First-principles data

orthorhombic Sn2GeN4 (Imma); PET-MAD-S 1.6 (machine-learned potential); K0: 194 GPa
rhombohedral Y4Zn3Sn (R-3m); PET-OMAD-S (machine-learned potential); K0: 62 GPa
monoclinic Mo2Se3Te (Pm); rVV10; K0: 45 GPa
orthorhombic ZnHg3S2TeSe (Imm2); Stillinger-Weber (force field); K0: 62 GPa
monoclinic Fe3Ni7 (C2/m); PET-OMat-S (machine-learned potential); K0: 168 GPa
monoclinic MgHg2Se3 (Cm); DFT (PBEsol); K0: 50 GPa
cubic Sr4Po3S (Pm-3m); r2SCAN meta-GGA; K0: 34 GPa
hexagonal WNi2 (P6/mmm); BEEF-vdW; K0: 244 GPa
cubic CoIn4 (Pm-3m); DFT (PBEsol); K0: 65 GPa
monoclinic Hf3TiRh4Si4 (Pm); DFT (PBEsol); K0: 204 GPa
cubic CuGaGe (F-43m); DFT (PBEsol); K0: 94 GPa
tetragonal SrAuCuGe2 (I-4m2); DFT (PBEsol); K0: 81 GPa
monoclinic PtAuAg10 (Cm); PET-OMAD-S (machine-learned potential); K0: 129 GPa
Ta2Nb4MoC7 (R-3m); MACE-MPA-0 (machine-learned potential); K0: 347 GPa
monoclinic Fe4TeSe3S4 (Cm); PET-OMat-S (machine-learned potential); K0: 129 GPa
Zr4InSiC2 (P-6m2); DFT (PBEsol); K0: 143 GPa
tetragonal Ga4NPAs2 (I-42m); PET-MAD-S 1.6 (machine-learned potential); K0: 87 GPa
alpha-Li2IrO3 (C2/m); DFT (PBEsol); K0: 128 GPa; vs measured: bulk modulus 106 GPa (single crystal, synchrotron single-crystal XRD to 3.8 GPa)
Mg6Pt5Ag (P2/m); PET-OMAD-S (machine-learned potential); K0: 116 GPa
trigonal InAlPSb (P3m1); DFT (PBEsol); K0: 59 GPa
tetragonal CaIn2Ir4Sn4 (I-42m); SevenNet-l3i5 (machine-learned potential); K0: 101 GPa
monoclinic Pt2AgAuGa4 (Pm); r2SCAN meta-GGA; K0: 117 GPa
monoclinic Zn3HgSe4 (Cm); Stillinger-Weber (force field); K0: 67 GPa
monoclinic HgIn2PbBr4 (C2/m); DFT-LDA (remark: doubtful: it relaxed to a cell whose proportions differ from the given one's by over 8%); K0: 30 GPa
orthorhombic TaMoWReSe8 (Pmm2); rVV10 (remark: doubtful: the cells may be in different spin or electronic states, so their differences needn't come from the stated change); K0: 49 GPa
rock-salt HgPo; HISS; K0: 54 GPa
orthorhombic HgZn2SSe2 (Imm2); PET-OMat-S (machine-learned potential); K0: 54 GPa
Ta3W (P4/mmm); HSE06 hybrid DFT; K0: 228 GPa
orthorhombic YNiAlGa (Cmc21); r2SCAN meta-GGA; K0: 98 GPa
rhombohedral NiCu3Al (R3m); SevenNet-l3i5 (machine-learned potential); K0: 165 GPa
BeAg2SnSe4 (I-42m); DFT (PBEsol); K0: 59 GPa
monoclinic Rb3NbSeSTe2 (Cm); HISS; K0: 13 GPa